EAM (force field) gives PtCuAl3 (P3m1) (remark: without LO-TO splitting) a highest optical phonon frequency at Γ of 332 cm-1.
PBEsol predicts that rock-salt YN (Fm3̄m, cubic) has a volume per atom of 14 Å^3/atom. Measurements on it find a volume of 14.65 Å³/atom (diffraction).